DFT results

When Nb substituting for Ti in a sheet of TiS2 (1 in 12) is calculated with rev-vdW-DF2 (remark: doubtful), the WF is 5.77 eV.
When CuYAs₂ (space group I4/mmm, tetragonal) is calculated with r2SCAN meta-GGA, the mean atomic volume is 18.7 A^3/atom. When CuYAs2 (P4/nmm) is measured, the volume is 18.67 Å³/atom (293 K, diffraction).
We ran HSE06 hybrid DFT on a (010)-oriented surface of Rb₂HOCl (space group P2₁/m, monoclinic) (d_slab = 8.8 Å) and found that its slab thickness between the outermost nuclei is 8.695 Å and its shortest interatomic contact is 0.962 Å.
We ran SG4 on hexagonal Cu₃P and found that its near-Fermi-level density of states (DOS, window half-width ≈ 0.4 eV) is 0.158 states/eV per atom.
We ran HSE06+D3 on a sheet of Zr2Se3Te (space group C2/m) (1 layer) and found that its average nearest-neighbor distance ⟨dNN⟩ is 2.708 Å, its geometric thickness (center to center of the outermost atoms) is 3.797 Å, its a is 3.842 Å and its lattice parameter b is 13.25 Å.
We ran r2SCAN meta-GGA on a (101)-oriented surface of BiCu₂Sc₂ (space group P4/mbm, tetragonal) (d_slab = 8.4 Å) and found that its WF is 3.29 eV.
When the (100) surface of La2NBi (space group P4/nmm) (9.5 Å film) is calculated with r2SCAN meta-GGA, the surface energy per unit area is 0.83 J/m2.
We ran r2SCAN meta-GGA on a (110)-oriented surface of AlRbS₂ (space group Ama2, orthorhombic) (d_slab = 13.1 Å) and found that its average nearest-neighbor distance ⟨dNN⟩ is 2.469 Å, its slab thickness between the outermost nuclei is 12.07 Å and its shortest interatomic contact is 2.075 Å.
We ran r2SCAN+D3(BJ) on an isolated sheet of Sn₂ZrS₅Se (space group Cm, monoclinic) (layer number N = 1) and found that its ΔHf is -0.87 eV atom⁻¹.
When La4YAu5 (space group P4/mmm) is calculated with SevenNet-0 (machine-learned potential), the ΔHf is -0.81 eV atom⁻¹.
When the (100) surface of ZrMoO4 (space group Cmmm) (10.0 Å film) is calculated with HSE06 hybrid DFT (remark: doubtful: it includes the strain energy of another functional's geometry), the surface energy per unit area is 1.09 J/m2.
When ordered PbS₀.₅Se₀.₅ (space group Pmmm, orthorhombic) is calculated with r2SCAN meta-GGA, the a is 4.292 Å, the lattice parameter b is 6.084 Å and the unit-cell edge length c is 12.89 Å.
We ran r2SCAN meta-GGA on a neutral Ti vacancy defect (VTi) in Ti₂CaSrO₆ (space group I4̄2m, tetragonal) (calculated in a cell of 40 atoms) and found that its total spin moment ms of the cell is 4 μB and its max. atomic spin moment ms is 0.408 μB.
We ran DFT-LDA on LiAgHgBr4 (space group I-4) and found that its electron band mass is 0.25 m_0.
When substitutional Cu on the Pt site (CuPt) in PtB (space group R3̄m, rhombohedral) (1-in-14 replacement) is calculated with HSE06 hybrid DFT, the substitution energy is 1.35 eV.
When Sc2Te3 (space group R-3c) is calculated with B1WC, the computed band gap Eg is 1.17 eV.
We ran HSE06 hybrid DFT on a neutral Al vacancy defect (VAl) in AlBiF₆ (space group R3̄, rhombohedral) (calculated in a cell of 32 atoms) and found that its computed largest gap near EF is 4.177 eV, its computed E_gap (HOMO-LUMO) is 1.631 eV, its total spin moment ms of the cell is 3 μB and its max. atomic spin moment ms is 0.313 μB.
We ran optB88-vdW on a (010)-oriented surface of RuTaTi₄ (space group C2/m, monoclinic) (d_slab = 8.9 Å) and found that its computed band gap Eg is 0.00 eV.
When a (112̄0)-oriented surface of VKSe₂ (space group P6₃/mmc, hexagonal) (d_slab = 6.9 Å) is calculated with WC (remark: doubtful: the cells may differ in a second way, such as a distortion that only some of them made, so their differences needn't come from the stated change), the CBM depth below vacuum is 2.58 eV.
When a (001)-oriented surface of Ni₄S (space group P4̄2₁c, tetragonal) (d_slab = 7.5 Å) is calculated with DFT (PBEsol), the WF is 4.57 eV.
When neutral F at an interstitial site (Fᵢ) in AlScMgO₄ (space group Imma, orthorhombic) (28-site supercell, all Δμ = 0 relative to the elemental phases) is calculated with TM (remark: doubtful: it includes the strain energy of another functional's geometry), the defect formation energy is 0.70 eV.
We ran r2SCAN meta-GGA on substitutional Ga on the Al site (GaAl) (next to 8 Al and 6 Cr) in Al₃Cr₄ (space group I4/mmm, tetragonal) (1-in-15 replacement) (remark: doubtful) and found that its near-Fermi-level density of states (DOS, window half-width ≈ 0.4 eV) is 0.349 states/eV per atom, its spin polarisation near the Fermi level is 35.47 %, its total spin moment ms of the cell is 4.86 μB and its max. atomic spin moment ms is 1.991 μB.
We ran r2SCAN+D3(BJ) on substitutional Al on the B site (AlB) in Pd₆La₂B (space group R3̄m, rhombohedral) (1-in-4 replacement) and found that its near-Fermi-level density of states (DOS, window half-width ≈ 0.4 eV) is 0.314 states/eV per atom.
We ran HSE06 hybrid DFT on WNbTaHfSi₂ (space group Cm, monoclinic) and found that its computed band gap Eg is 0.00 eV.
When substitutional Ga on the Au site (GaAu) in A15 AuNb₃ (1-in-8 replacement) is calculated with r2SCAN meta-GGA, the near-Fermi-level density of states (DOS, window half-width ≈ 0.4 eV) is 1.089 states/eV per atom.
When a neutral Ar interstitial in Y6RuI10 (space group P-1) (34-atom cell, from the pure elements) is calculated with r2SCAN meta-GGA, the defect formation energy is 1.02 eV.
We ran HISS on Cl substituting for V (site 3 of 3) in V5S8 (space group C2/m) (1 in 10) and found that its total spin moment ms of the cell is 14 μB and its max. atomic spin moment ms is 1.904 μB.
We ran r2SCAN meta-GGA on Pt₄Zr₄SiGe₃ (space group Pm, monoclinic) and found that its mean atomic volume is 16.9 A^3/atom.
When substitutional Mg on the Ag site (MgAg) in AgCaSeCl (space group R3̄m, rhombohedral) (1-in-8 replacement) is calculated with r2SCAN+D3(BJ), the a is 4.249 Å, the unit-cell edge length c is 37.21 Å, the mean dopant-site bond length (CN = 7) is 2.817 Å and the change in cell volume per atom is 0.323 %.
When Ga₄CuRh₃ (space group I4/mmm, tetragonal) is calculated with DFT (PBEsol), the ΔHf is -0.52 eV atom⁻¹.
We ran DFT-LDA on substitutional Sn on the Si site (SnSi) (site 5 of 7) in Si₁₁C (space group Pmm2, orthorhombic) (1-in-44 replacement) and found that its computed E_gap (HOMO-LUMO) is 0.000 eV.
We ran MACE-MPA-0 (machine-learned potential) on CuSr₂AsO (space group P2₁/m, monoclinic) and found that its ΔHf is -1.51 eV atom⁻¹.